Computed values

1. ordered GeZr₀.₅Ti₀.₅O₃ (space group Pmm2): SevenNet-l3i5 (machine-learned potential) V/N 13.7 Å3/atom
2. copper (Cu): GGA-PBEsol V/N 11.3 Å3/atom [measured: volume 11.83 Å³/atom (diffraction)]
3. BaFe2P2 (space group I4/mmm): GGA-PBEsol bulk resistivity × MFP, c direction 27.57 10⁻¹⁶ Ω m²
4. half-Heusler ScNiSb (space group F-43m): rev-vdW-DF2 (remark: doubtful: the gap is so narrow that the bands may be inverted) harmonic mean of the directional hole effective masses 0.347 m_0